* Ir2Cu in Fm-3m, at 20 GPa: GGA-PBEsol volume per atom 13.9 Å³/atom
* Ge5Si in I-4m2: GGA-PBE volume per atom 23.3 Å³/atom
* AuAsSn2O6 in Pmm2: GGA-PBE volume per atom 13.7 Å³/atom
* GaAlP2 (gallium aluminum phosphide) in R3m, -2.25% biaxial strain in the (11-20) plane: GGA-PBEsol volume per atom 19.7 Å³/atom
* Y3Si2Br in P-3m1: PET-OMAD-S (machine-learned potential) volume per atom 24.8 Å³/atom
* InGaAlSb3 (indium gallium aluminum antimonide) in Imm2: GGA-PBEsol volume per atom 30.6 Å³/atom
* TaNbAsP in Imm2, -2% biaxial strain in the (001) plane: GGA-PBE volume per atom 16.4 Å³/atom
* HgMnS2 (mercury manganese sulfide) in Cm: GGA-PBE volume per atom 23.9 Å³/atom
* Nb3AsP2 in Cm, Cm order with 50% unlike pairs: PET-MAD-S 1.6 (machine-learned potential) volume per atom 16.5 Å³/atom
* TaTe4 (tantalum tetratelluride) in P4/mcc: GGA-PBE volume per atom 30.4 Å³/atom [experiment: TaTe4 (P4cc): volume = 28.89 Å³/atom (diffraction)]
* hexagonal yttrium orthoaluminate: PET-MAD-S 1.6 (machine-learned potential) volume per atom 11.8 Å³/atom [experiment: volume = 12.34 Å³/atom (diffraction)]
* CsCl-type LaHg in Pm-3m, -1.5% biaxial strain in the (001) plane: CHGNet 0.3.0 (machine-learned potential) volume per atom 30.1 Å³/atom [experiment: unstrained LaHg (Pm-3m): volume = 28.85 Å³/atom (diffraction)]
* InGa2Al2Sb5 in Imm2, +1% biaxial strain in the (100) plane: PBE+D3(BJ) volume per atom 31.0 Å³/atom
* Ti-Zn compound TiZn2 in Fd-3m: rev-vdW-DF2 volume per atom 14.9 Å³/atom [experiment: TiZn2 (P63/mmc): volume = 15.19 Å³/atom (diffraction)]
* Pb3Cd2Se5 (lead cadmium selenide) in C2/m, +2% biaxial strain in the (001) plane: GGA-PBEsol volume per atom 26.5 Å³/atom
* Pt-Cu-Al compound PtCuAl in P3m1, at 9 GPa: MACE-MPA-0 (machine-learned potential) volume per atom 13.6 Å³/atom